Formula, Space group, Functional, V/N [Å3/atom], measured
A15 Mo3Pt, "Pm-3n, #223", r2SCAN, 15.5, volume = 15.50 Å³/atom (diffraction)